When BiSbSe3 (space group R3m) is calculated with SevenNet-l3i5+D3(BJ) (machine-learned potential), the atomic volume is 27.0 Å3/atom. We ran PBE on titanium(IV) oxide (space group Fd-3m) ((001) biaxial strain, ε = +1.5%) and found that its atomic volume is 25.0 Å3/atom. In experiments on unstrained TiO2 (P42/mnm), the volume is 10.39 Å³/atom (300 K, diffraction). When Nb2S5 (space group I4/mmm) is calculated with WC, the atomic volume is 34.0 Å3/atom. When PbSn3Se8 (space group Cmmm) is calculated with PBEsol, the atomic volume is 28.2 Å3/atom.